Simulation summary

crystal; space group; case; method; calculated band gap [eV]; lab value
SnPb3Se4; P4/mmm; -; PBEsol; 0.00; -
LaSeF; R-3m; in the LaSF lattice; HSE06; 3.23; unstrained LaSeF (P4/nmm): band gap = 2.2 eV
BaNbCuAs2; I-4m2; -; HSE06; 0.00; -
Ga6InP5As2; R3m; -; PBEsol; 0.39; -
SrO; F-43m; in the BaO lattice; LDA; 2.04; unstrained SrO (Fm-3m): band gap = 5.8 eV
SnMo4GeC2; P-6m2; -; r²SCAN; 0.00; -
brownmillerite In2Ba2O5; -; -; PBEsol; 0.99; optical gap = 2.94 eV (at an unstated temperature, by diffuse reflectance spectroscopy, on a polycrystal)
NbSi; Pnma; -; LDA (VWN); 0.00; -
BaSrLa4Zn2O10; I422; -; HISS; 5.46; -
TiCu2S3; C2/m; in the Cu2HfS3 lattice; HSE06; 1.32; -
NbMoPd; P4/nmm; -2% biaxial strain in the (001) plane; HSE06; 0.00; -
AlAg; Pnma; -; LDA; 0.00; -